At the hybrid DFT (HSE06) level, MgZnC (F$\bar{4}$3m) shows a theoretical energy band gap of 1.46 eV.

According to optB86b-vdW, CsInCl4 (P42/nmc) has a calculated density of 2.93 g cm⁻³ and an E$_{compound}$ − E$_{competing}$ phases of 85 meV atom⁻¹.

At the HSE06, of the electrons alone, at long wavelengths level, K$_{2}$SnAs$_{2}$O$_{6}$ (R$\bar{3}$m) shows a birefringence Δn of 0.230 and a refractive index n of 1.791.

According to phonons alone in PBEsol, at 300 K, titanium tin carbide MAX phase has an electron MFP at 300 K of 10.7 nm.

According to optB86b-vdW, InBO$_{2}$ (P2$_{1}$) has a theoretical minimum direct energy gap of 2.24 eV.

According to r²SCAN+D4, UOI$_{4}$ (I4/m) has a magnetic moment per atom of 0.00 μ_B/atom.

According to DFT (r2SCAN), CsRbNa$_{2}$(O$_{2}$)$_{2}$ (P$\bar{3}$m1) (remark: without LO-TO splitting) has an ω$_{max}$(Γ) of 808 1/cm.

According to PBEsol, for the best-conducting or the mean polarisation, MgHgIn (P4mm) (wavelength: 250, thickness: 10) has a lowest plasmon energy for the most conductive or the average polarisation of 9.86 eV.

According to r²SCAN+rVV10, LuAlB4 (Cmmm) (wavelength: 633, thickness: 10) has a smallest eigenvalue of the plasma frequency tensor of 3.20 eV, a reflectivity at 633 nm of 51 %, a plasmonic figure of merit −ε′/ε″ at 633 nm of 0.01, a L* of 74, a color coordinate a* of 3 and a b* of 2.

According to r²SCAN+rVV10, Tl2Sn2S3 (C2/c) has a calculated density of 6.44 g cm⁻³, an E$_{compound}$ − E$_{competing}$ phases of -9 meV atom⁻¹ and a cohesive energy E$_{c}$ of 3.47 eV/atom. Experimentally, Tl2Sn2S3 (monoclinic) has a density of 6.54 g/cm³.

At the hybrid DFT (HSE06) level, Ca$_{3}$GeO (Pnma) shows a theoretical minimum direct energy gap of 0.68 eV, a calculated density of 3.30 g cm⁻³ and an E$_{compound}$ − E$_{competing}$ phases of -14 meV atom⁻¹. Experiment gives Ca3GeO (Imma) a band gap of 0.8 eV (powder, diffuse reflectance).

At the hybrid DFT (HSE06) level, Ge$_{2}$BrCl$_{7}$ (R3m) shows a theoretical energy band gap of 4.21 eV.

According to DFT (r2SCAN), BaB$_{6}$ (barium boride) (Pm$\bar{3}$m) has a plasmonic figure of merit −ε′/ε″ at 555 nm of 0.00, a reflectivity at 555 nm of 31 %, a daylight transmittance at a film thickness of 10 nm of 55 % and an absolute reflectance anisotropy between polarizations at 555 nm of 0 points.

At the DFT (r2SCAN) level, rock-salt ScP (Fm-3m) shows a lowest principal value of ρ$_{e}$-ph at 300 K from the r2SCAN functional of 15.60 micro-ohm cm, a resistivity anisotropy ρ$_{max}$/ρ$_{min}$ (r2SCAN) of 1, a Ziman resistivity ρ$_{e}$-ph at T = 77 K (r²SCAN) of 0.90 micro-ohm cm, a phonon-limited (1/ρ)(dρ/dT) at T = 300 K of 0.43 % per K, a Drude mean free time of electrons at 300 K from the r2SCAN functional of 43.0 fs and an intraband plasma energy at the r2SCAN level of 2.70 eV.

According to r²SCAN, from the optical spectrum, AcAl$_{2}$ (P6$_{3}$/mmc) has a ħω_p (Drude) of 3.96 eV.

At the r²SCAN+rVV10 level, half-Heusler LiMgAs shows a theoretical minimum direct energy gap of 2.38 eV.